Computed values

dimagnesium silicate (Mg<sub>2</sub>SiO<sub>4</sub>) in Fd-3m / SCAN / heat of formation: -3.12 eV per atom [measured: formation enthalpy -2133 kJ/mol (γ, 298 K)]
dititanium nitride (Ti<sub>2</sub>N) in R-3m / RPA@r2SCAN (remark: doubtful: it includes the strain energy of another functional's geometry) / heat of formation: -1.24 eV per atom [measured: Ti2N (P42/mnm): formation enthalpy -397.4 kJ/mol (handbook value quoted as experimental)]
BaCaCu<sub>4</sub>Si<sub>4</sub>N<sub>2</sub> in Cmmm / LAK (remark: doubtful: it includes the strain energy of another functional's geometry) / heat of formation: -0.42 eV per atom
W<sub>2</sub>V<sub>2</sub>Ge<sub>3</sub>Si<sub>5</sub> in P4mm / r2SCAN+rVV10 / heat of formation: -0.22 eV per atom
RbAgSb<sub>2</sub>S<sub>4</sub> in C2 / MS2 (remark: doubtful: it includes the strain energy of another functional's geometry) / heat of formation: -0.42 eV per atom
TaRhFe in P6<sub>3</sub>/mmc / GGA-PBEsol / heat of formation: -0.29 eV per atom
Rh<sub>2</sub>PtSn in P4/mmm / r2SCAN+SOC / heat of formation: -0.32 eV per atom
Ga<sub>2</sub>Al<sub>3</sub>As<sub>4</sub>Bi in R3m / PET-OMat-S (machine-learned potential) / heat of formation: -0.26 eV per atom